Calculated properties

At the hybrid DFT (HSE06) level, the (11-20) surface of Hf3TiBi2P2 (space group P3m1) (5.6 Å film) (remark: doubtful) shows a theoretical direct gap E$_g$,dir of 0.285 eV. Experiment gives undoped AgAlSe2 (chalcopyrite, I-42d) a band gap of 2.55 eV. According to hybrid DFT (HSE06), Cr substituting for Ag in chalcopyrite AgAlSe2 (space group I-42d) (1 in 10) (remark: doubtful) has a theoretical widest DOS gap near the Fermi level E$_F$ of 1.020 eV. At the hybrid DFT (HSE06) level, the (1 1 0) face of Ni$_3$Co$_2$As$_2$ (space group Ibam) (10.0 Å film) shows a theoretical band-gap energy of 0.00 eV. Experiment gives undoped Bi2Te2Se (kawazulite, rhombohedral tetradymite-type, R-3m) a band gap of 0.3 eV (single crystal, 295 K, infrared reflectance with Kramers-Kronig analysis). According to optB88-vdW, Si substituting for Se in tetradymite-type Bi2Te2Se (space group R-3m) (1 in 7) has a theoretical widest DOS gap near the Fermi level E$_F$ of 0.354 eV and a theoretical occupied-unoccupied gap of 0.000 eV. At the DFT-PBEsol level, the (110) surface of TiVCrMn (space group P4mm) (8.2 Å film) shows a DOS within ~0.2 eV of E$_F$ of 1.337 states/eV per atom. At the hybrid DFT (HSE06) level, a (110) slab of BiTl$_5$Te$_4$ (about 9 Å thick (on the ordered crystal's own axes), with Ag for the outermost Tl) shows a theoretical direct gap E$_g$,dir of 1.482 eV. At the rMS-RPBEl level, SnV$_2$ZrSe$_8$ (space group C2) (remark: doubtful: it includes the strain energy of another functional's geometry) shows a ΔH$_f$ of -0.64 eV/atom. According to DFT (r2SCAN), the (1 0 0) face of PtPdCaGe$_2$ (space group I-4m2) (4.3 Å film) has a DOS within ~0.2 eV of E$_F$ of 0.625 states/eV per atom.